DFT results

formula; symmetry; system; functional; remark; result; experimental value
cubic chromium mononitride; -; -; PBEsol; not the ground state; "lattice constant a 4.053 Å; calculated density 6.583 g/cm3; mean NN distance 2.027 Å; shortest interatomic distance 2.027 Å"; a = 4.14 Å (cubic B1 rocksalt, paramagnetic, 300 K), density 6.14 g/cm³ (cubic, theoretical density)
Zr2TiC3; I4/mmm, no. 139; tungsten substitutional on titanium, on 1 of 5 sublattice sites; HSE06; -; substitution energy E_sub 1.35 eV; -